First-principles data

r²SCAN predicts that MgGa2 (space group R-3m) has a V/N of 21 Å³ per atom. Measurements on MgGa2 (P63/mmc) find a volume of 19.01 Å³/atom (diffraction).
GGA-PBEsol predicts that ordered TaW0.5Mo0.5C2 (space group No. 38) has a V/N of 11 Å³ per atom.
PET-OMat-S (machine-learned potential) gives Cs2KRhCl6 (space group No. 225) a lowest optical-branch frequency at the BZ center (negative for an imaginary mode) of 12.66 cm⁻¹.
r²SCAN predicts that ScO2 (space group No. 12) has a density of 4.042 g/cm^3, a mean NN distance of 1.890 angstrom, a unit-cell parameter a of 6.569 angstrom, a length of lattice vector b of 3.368 angstrom, a c of 5.745 angstrom and a lattice parameter β (conventional cell) of 95.80 °.
HSE06 gives Mo3C (space group No. 71) a computed E_gap of 0.0 eV.
r²SCAN gives V2AuC (space group No. 160) a resistivity ρ at 300 K of 27 μΩ·cm.
r²SCAN predicts that Hf4CO (space group No. 10) has an elastic-constant Debye temperature T_D of 365.2 K.
PET-OMat-S (machine-learned potential) gives Pb7SnS8 (space group No. 225) a G_Hill of 26.47 GPa, a VRH Young's modulus of 67.67 GPa, a C11 of 123.6 GPa, a C12 of 14.43 GPa, a C44 of 15.55 GPa and a ν_H of 0.278.
GGA-PBEsol gives Cd6SeTe5 (space group No. 25) a computed lowest direct bandgap of 0.503 eV.
OFR2 gives TiZn2Al (space group No. 123) a density of electronic states g(E) within roughly 0.2 eV on either side of the Fermi level of 0.375 states/eV per atom and a Fermi-surface average of v_F of 5.236 10⁵ m/s.
rMS-RPBEl gives NiPdAgIn (space group No. 47) a density of electronic states g(E) within roughly 0.2 eV on either side of the Fermi level of 0.287 states/eV per atom.
PET-OMat-S (machine-learned potential) gives TaPt2 (space group No. 63) (remark: doubtful) a V/N of 16 Å³ per atom. In experiments on it, the volume is 15.90 Å³/atom (diffraction).
r²SCAN predicts that Ba2In2O5 (space group Ima2) (+2% biaxial strain in the (001) plane) has a ΔE vs. the undeformed cell of 7.697 meV atom⁻¹ and a mean in-plane stress (negative in compression) of 3.521 GPa.
WC predicts that NiCu2Zn (space group No. 123) has a computed E_gap of 0.0 eV.
LDA gives Ge2SSe3 (space group Cm) a directionally averaged hole effective mass (harmonic mean) of 1.577 m_0.
sX-LDA predicts that PdSnSb (space group No. 216) has a V/N of 22 Å³ per atom.
r²SCAN predicts that ordered MgSe0.75Te0.25 (space group No. 8) has an electron effective mass of 0.22 m_0.
r²SCAN gives LaSc3GaN5 (space group No. 160) a directionally averaged hole effective mass (harmonic mean) of 0.762 m_0.
GGA-PBEsol gives ScSnO2 (space group No. 12) a density of electronic states g(E) within roughly 0.4 eV on either side of the Fermi level of 0.118 states/eV per atom.
HSE06 gives ordered In0.5Al0.5P0.25Sb0.75 (space group No. 160) a C33 of 111.2 GPa, a C44 of 25.32 GPa, a ν_H of 0.277, a Vickers hardness (empirical model) of 4.265 GPa, a longitudinal wave velocity of the polycrystalline aggregate of 4.386 km/s and a speed of sound (shear waves, polycrystal) of 2.437 km/s.
PET-OMAD-S (machine-learned potential) predicts that CrB-type HfNi has a G_Hill of 47.47 GPa, a VRH Young's modulus of 128.5 GPa, a ν_H of 0.353, a longitudinal wave velocity of the polycrystalline aggregate of 4.092 km/s, a speed of sound (shear waves, polycrystal) of 1.949 km/s and an elastic-constant Debye temperature T_D of 260.3 K.
BLYP predicts that ordered RbMgP0.5Sb0.5 (space group No. 99) has a V/N of 33 Å³ per atom.
BEEF-vdW predicts that BaCuSn3 (space group No. 107) ((100) biaxial strain, ε_∥ = +1%, ε_⊥ = 0) has a density of electronic states g(E) within roughly 0.2 eV on either side of the Fermi level of 0.313 states/eV per atom, a ΔE vs. the undeformed cell of 1.423 meV atom⁻¹ and a mean in-plane stress (negative in compression) of 0.857 GPa.
MS-PBEl gives Na2AcYS4 (space group No. 10) (at p = 1.5 GPa) a V/N of 25 Å³ per atom.